Computed values

[r2SCAN meta-GGA] La-Ni-Li-Sn compound La₂NiLiSn₄ in #38, on the lattice of La2NiLiGe4: density of states within about 0.2 eV of the Fermi level = 0.316 states/eV per atom
[r2SCAN meta-GGA] TaNi₂B₄ (tantalum nickel boride) in #71, at 4.5 GPa: density of states within about 0.2 eV of the Fermi level = 0.364 states/eV per atom
[PET-OMat-S (machine-learned potential)] Al2 Fe2 Ir2 Mn1 Ti1 in #115, P-4m2 order with 100% unlike pairs: volume = 13 Å³ per atom
[PET-MAD-S 1.6 (machine-learned potential)] F1 N5 Y6 in #12: lowest optical phonon at the zone centre (negative if imaginary) = 146.9 cm⁻¹
[DFT (PBEsol)] Ti-Al-W-Ru compound Ti₂Al₂WRu₃ in #99: bulk modulus = 218 GPa
[DFT (PBEsol)] Zn3CdGa2N2O4 in P1, +1.5% uniaxial strain along [100]: calculated band gap = 0.7 eV
[r2SCANh] Mg2MnCdSeTe3 in Pm, on the lattice of Mg2CdHgSeTe3: calculated band gap = 2.2 eV
[r2SCAN meta-GGA] Os₄IrCoSi₂ (osmium iridium cobalt silicide) in #115: formation energy = 0.1 eV per atom
[DFT (PBEsol)] Al3 In1 P3 Sb1 in #25, +2% uniaxial strain along [001]: energy relative to the unstrained cell = 1.948 meV/atom, uniaxial stress, positive in tension = 1.361 GPa
[DFT (PBEsol)] FeAu in R-3m, spins ferromagnetic: density of states within about 0.4 eV of the Fermi level = 0.916 states/eV per atom, spin polarisation near the Fermi level = -68.31 %, largest spin moment on one atom = 2.808 μB; vs measured: FeAu (P4/mmm): ordered moment 2.5 μB (film, for Fe)
[DFT (PBEsol)] RbKS (rubidium potassium sulfide) in #62: transverse speed of sound in a polycrystal = 1.929 km/s, elastic Debye temperature = 202.7 K
[MACE-MPA-0 (machine-learned potential)] Co2Al2Si in P-3m1: formation energy = -0.5 eV per atom